First-principles data

r2SCAN+D3(BJ) predicts that C$_{3}$HClTe$_{3}$ [P2$_{1}$/c, #14] (under an applied pressure of 4 GPa) has a harmonic average of the effective mass of holes over crystal directions of 1.178 m_e.

HSE06 gives CuBS2 [P21] (+1.5% uniaxial strain along [001]) a lattice parameter a of 3.920 Å, a unit cell dimension b of 4.773 Å, a unit cell dimension c of 6.995 Å, a theoretical density of 3.525 g/cm^3, a mean nearest-neighbor separation of 1.925 Å and a shortest center-to-vertex distance in the Cu coordination polyhedron of 2.300 Å.

r²SCAN predicts that MgSc$_{2}$SiO$_{6}$ [R$\bar{3}$, #148] has a calculated E$_{g}$ (direct) of 5.214 eV.

r2SCAN+rVV10 predicts that MoCr$_{3}$Al$_{2}$C$_{2}$ [P3m1, #156] has a ΔH$_{f}$ of -0.11 eV/atom.

r²SCAN gives C4H5N2O3P [P21/c] an average electron effective mass of 2.90 m_e.

LAK gives CuYS$_{2}$ [P$\bar{4}$m2, #115] a photon energy at which the absorption coefficient reaches 10 μm⁻¹ of 2.612 eV, a power reflection coefficient at 589 nm of 24.46 %, a n at 589 nm of 2.956, an absorption index k at 589 nm of 0.042, a n at 193 nm of 2.195 and an absorption index k at 193 nm of 1.413.

PET-OMat-S (machine-learned potential) gives Mg$_{2}$Y$_{3}$In [P$\bar{3}$m1, #164] a bulk modulus B of 47 GPa.

PBEsol+DMFT gives Rh$_{3}$PtCu [R3m, #160] (under an applied pressure of 2.5 GPa) a calculated E$_{gap}$ of 0.00 eV.

vdW-DF-C09 gives Sr$_{2}$IrPt$_{3}$In$_{4}$ [P$\bar{4}$m2, #115] (at the lattice parameters of Sr$_{2}$IrPt$_{3}$Al$_{4}$) (remark: doubtful) a density of electronic states g(E) within roughly 0.2 eV on either side of the Fermi level of 0.387 states/eV per atom.

r²SCAN predicts that In5GaAs2Sb4 [Pm] (-0.5% uniaxial strain along [010]) has a longest Sb–X distance (X = first-shell neighbor) of 3.136 Å and a ⟨ε$_{⊥}$⟩ of 0.160 %.

r²SCAN gives orthorhombic CaZrO$_{3}$ a photon energy at which the absorption coefficient reaches 10 μm⁻¹ of 4.930 eV, a power reflection coefficient at 589 nm of 12.78 %, a n at 589 nm of 2.113, an absorption index k at 589 nm of 0.000, a n at 193 nm of 2.545 and an absorption index k at 193 nm of 1.278. Measurements on it find a refractive index of 2.05 (orthorhombic perovskite, at 589 nm, least principal value).

r²SCAN gives Eu2STe [P4/mmm] (+2% uniaxial strain along [100]) a volume of 30.7 Å³/atom.

r2SCAN-L predicts that Sc4Co [I4/m] has a calculated E$_{gap}$ of 0.00 eV.

HSE06 predicts that ZnYAlSeTe$_{3}$ [P1, #1] has a calculated E$_{g}$ (direct) of 2.188 eV.

r²SCAN predicts that MoPd$_{5}$ [P$\bar{6}$2m, #189] has a density of electronic states g(E) within roughly 0.2 eV on either side of the Fermi level of 0.936 states/eV per atom, a G$_{VRH}$ of 55.74 GPa, a VRH-averaged elastic modulus E of 153.9 GPa, an elastic stiffness constant C$_{11}$ of 311.8 GPa, an elastic stiffness constant C$_{12}$ of 175.1 GPa and an elastic stiffness constant C$_{13}$ of 146.0 GPa.

r2SCAN+D3(BJ) gives Sc2H2IBr3 [P3m1] a volume of 20.4 Å³/atom.

HSE06 predicts that chalcostibite CuSbS$_{2}$ (under an applied pressure of 4.5 GPa) has an average electron effective mass of 0.69 m_e.

PET-OMat-S (machine-learned potential) predicts that Co$_{2}$PtAl$_{4}$ [R3m, #160] (R3m-ordered, unlike-pair fraction 50%) has a volume of 13.9 Å³/atom.

MACE-MPA-0+D3(BJ) (machine-learned potential) gives Lu$_{3}$NbO$_{7}$ [Pnma, #62] a ΔH$_{f}$ of -3.57 eV/atom.

HSE06 predicts that SrMnSb$_{2}$ [P4/nmm, #129] (+1.5% biaxial strain parallel to (001)) has a largest local magnetic moment (spin contribution) of 4.465 Bohr magnetons. In experiments on unstrained SrMnSb2 (orthorhombic Pnma), the ordered moment is 3.8 μB (for Mn, neutron diffraction).

HSE12 gives CaLaCo4As4 [P4/mmm] a density of electronic states g(E) within roughly 0.2 eV on either side of the Fermi level of 0.227 states/eV per atom, a near-E$_{F}$ spin polarization of 2.74 % and a largest local magnetic moment (spin contribution) of 1.958 Bohr magnetons.

HSE06+BSE gives CH$_{7}$Ga$_{3}$O [P$\bar{1}$, #2] a binding energy E$_{bind}$ of the lowest momentum-direct exciton of 1.025 eV, a lowest bright exciton energy of 2.884 eV and a 589 nm refractive index with excitonic contributions included of 2.248.

r²SCAN predicts that Ge$_{3}$Sn$_{8}$C [P3m1, #156] has a theoretical density of 5.661 g/cm^3, a mean nearest-neighbor separation of 2.557 Å, a lattice parameter a of 4.322 Å, a unit cell dimension c of 21.39 Å and an avg. NN distance at the Sn site (4 neighbors) of 2.715 Å.

r2SCAN+rVV10+SOC predicts that C$_{6}$H$_{6}$N$_{2}$O$_{2}$Te [P$\bar{1}$, #2] has a calculated E$_{g}$ (direct) of 2.408 eV.